Simulation summary

[HSE06] Cu3PSe4 [Pmn21, no. 31]: computed energy gap = 1.26 eV [lab value: band gap = 1.35 eV (optical band gap)]
[r2SCAN+rVV10, averaged at 300 K] BiMnNa [P4/nmm, no. 129]: direction-averaged hole mass = 0.47 m₀
[rev-vdW-DF2] BiBr [C2/m]: atomic volume = 35.1 A^3/atom
[HSE06] rhombohedral NdOF (remark: 4f levels left out): computed minimum direct band gap = 6.07 eV
[r2SCAN] BaLiPO4 [P31c, no. 159]: high-frequency relative permittivity = 2.69, lowest optical phonon frequency at Γ = 48 1/cm, highest zone-centre vibrational frequency including the LO shift = 1112 1/cm
[r2SCAN] Be2LiNa3F8 [C2/c, no. 15]: atomic volume = 10.6 A^3/atom
[r2SCAN] Ga3La5 [I4/mcm, no. 140]: atomic volume = 29.9 A^3/atom [lab value: Ga3La5 (P4/ncc): volume = 30.02 Å³/atom (diffraction)]
[r2SCAN] AgLaO2 [I41/amd, no. 141]: heat of formation = -2.30 eV/atom
[r2SCAN+U] AlCoLi2O4 [R-3m, no. 166]: heat of formation = -2.37 eV/atom
[r2SCAN] Mn2ThB6 [Immm, no. 71]: heat of formation = -0.57 eV/atom
[r2SCAN, of the electrons alone, at long wavelengths] WTaCsO6 [Cm, no. 8]: index of refraction = 2.040, birefringence Δn = 0.211
[r2SCAN, for the best-conducting or the mean polarisation] PdCaP [P-6m2, no. 187]: ħω at interband Im ε = 1 (best-conducting or mean polarization) = 0.64 eV, lowest plasmon energy ħω_p (highest-conductivity or averaged polarization) = 3.75 eV
[HSE06] AuNaSe [Cmcm, no. 63]: computed energy gap = 2.45 eV
[an independent-particle absorption spectrum (r2SCAN+rVV10, shifted to G0W0's gap)] NbNaTe2 [P63/mmc, no. 194] (remark: on G0W0's gap): birefringence at 1064 nm = 1.433, optical constant n at 1064 nm = 4.17
[r2SCAN, for one domain at 0 K] Ta3Rb4SbO12 [R3m, no. 160]: absolute c-axis piezoelectric strain coefficient d33 = 10.2 pC/N
[r2SCAN] AuSbI3Br [P1, no. 1]: atomic volume = 41.0 A^3/atom
[HSE06] ThCe2O6 [Immm, no. 71]: computed minimum direct band gap = 3.55 eV
[r2SCAN+rVV10] PtPdP4 [P2/m, no. 10]: atomic volume = 16.0 A^3/atom
[r2SCAN+rVV10] Al2PbI2Br6 [C2/m, no. 12] (remark: without LO-TO splitting): highest-frequency Γ mode without LO–TO splitting = 389 1/cm
[G₀W₀@r2SCAN (with r2SCAN's spin-orbit coupling added)] Nb2SrO6 [Pmc21, no. 26]: computed spin-orbit-corrected G0W0 minimum direct gap = 3.67 eV, smallest vertical gap minus band gap by single-shot GW including spin-orbit effects = 0.03 eV
[PBEsol, Reuss's bound at 300 K] Zr5Sb3As [P63/mcm, no. 193]: Reuss-averaged bulk modulus at 300 K (PBEsol) = 117.8 GPa
[rev-vdW-DF2] SbCl5 [Pmmn, no. 59]: theoretical density = 2.65 g/cm³
[r2SCAN] IrNbGe [Pnma, no. 62]: atomic volume = 15.6 A^3/atom [lab value: volume = 15.52 Å³/atom (diffraction)]
[HSE06] CrBa2S2Br2 [I4/mmm, no. 139]: computed energy gap = 2.71 eV
[r2SCAN] ZnOs2Mo [Fm-3m, no. 225]: heat of formation = 0.10 eV/atom
[r2SCAN+rVV10] RbBr3 [Cmc21, no. 36]: pressure coefficient of the mean refractive index = 73.93 10⁻³ per GPa, maximum acousto-optic figure of merit M2 for longitudinal waves = 271.44 10⁻¹⁵ s³/kg, maximum Brillouin figure of merit n⁷p²/(ρv) = 2486 10⁻⁹ m² s/kg
[HSE06] HfS2 [Fd-3m, no. 227]: computed minimum direct band gap = 1.43 eV
[r2SCAN+rVV10] Y2CBr2 [P-3m1, no. 164]: theoretical density = 4.90 g/cm³, decomposition energy ΔEd (compound minus competing phases) = -31 meV per atom, cohesive energy = 5.43 eV/atom
[r2SCAN] Ga2Sr3N4 [C2/c, no. 15]: heat of formation = -0.78 eV/atom
[r2SCAN] Al2FeLi [Fm-3m, no. 225]: theoretical density = 3.65 g/cm³, decomposition energy ΔEd (compound minus competing phases) = 57 meV per atom, cohesive energy = 3.52 eV/atom, total DOS at the Fermi energy = 0.39 per eV per atom
[HSE06] CdTl2O2 [P-3m1, no. 164]: computed energy gap = 1.21 eV
[r2SCAN+rVV10] Ge5Sb2Se8 [Cm]: atomic volume = 24.1 A^3/atom